DFT results

ZnSbAs [#92] | r2SCAN meta-GGA | average volume per atom 27.0 A^3/atom
half-Heusler zirconium nickel stannide | r²SCAN+rVV10 | average volume per atom 18.9 A^3/atom [expt.: volume 19.04 Å³/atom (diffraction)]
diyttrium trisulfide [#62] | r²SCAN+rVV10 | average volume per atom 21.4 A^3/atom [expt.: Y2S3 (P21/m): volume 23.57 Å³/atom (293 K, diffraction)]
Cu11CoIn4S16 [P-4m2] | r²SCAN+rVV10 | average volume per atom 18.9 A^3/atom
antimony telluride iodide [#62] | optB86b-vdW | average volume per atom 35.2 A^3/atom [expt.: SbTeI (C2/m): volume 34.63 Å³/atom (diffraction)]
CsTlP2S6 [#44] | r2SCAN meta-GGA | average volume per atom 28.8 A^3/atom
Mg2Sn2AsP3 [C2] | r²SCAN+rVV10 | average volume per atom 25.4 A^3/atom
chromous fluoride [#62] | r²SCAN+U | average volume per atom 14.4 A^3/atom [expt.: CrF2 (P21/c): volume 12.96 Å³/atom (diffraction)]
ZrTeSe2 [Pnma] | r²SCAN+rVV10 | average volume per atom 25.7 A^3/atom
CsBi(CO3)2 [#4] | r²SCAN+rVV10 | average volume per atom 15.3 A^3/atom
Ca2YCu2Si2S [R-3m] | r2SCAN meta-GGA | average volume per atom 20.3 A^3/atom
CePd3Se4 [Pm-3n] | r2SCAN meta-GGA | average volume per atom 21.9 A^3/atom
Cs2Cu2Mo3O12 [#19] | r²SCAN+U | average volume per atom 17.0 A^3/atom
CsTa(BO3)2 [#166] | r2SCAN meta-GGA | average volume per atom 14.3 A^3/atom [expt.: CsTa(BO3)2 (Pmn21): volume 14.41 Å³/atom (diffraction)]
BiScTe3 [#62] | HSE06+D3 | average volume per atom 30.7 A^3/atom
La3Au3As4 [I-43d] | r2SCAN meta-GGA | average volume per atom 23.8 A^3/atom
K3BaCoHf4O12 [#156] | r²SCAN+rVV10 | average volume per atom 13.9 A^3/atom
SrCaVMoO6 [#7] | r2SCAN meta-GGA | average volume per atom 11.7 A^3/atom
PdPtF6 [#148] | r2SCAN meta-GGA | average volume per atom 13.1 A^3/atom [expt.: volume 13.11 Å³/atom (diffraction)]
BaBeSi [#194] | r2SCAN meta-GGA | average volume per atom 24.4 A^3/atom
wolframite-type magnesium molybdate | HSE06 hybrid DFT | average volume per atom 10.8 A^3/atom [expt.: MgMoO4 (C2/m): volume 13.23 Å³/atom (293 K, diffraction)]
YPaO4 [I41/amd] | r2SCAN meta-GGA | average volume per atom 12.9 A^3/atom
NaLiCaPd2 [#62] | r2SCAN meta-GGA | average volume per atom 20.5 A^3/atom
La2C2N [#141] | r2SCAN meta-GGA | average volume per atom 17.6 A^3/atom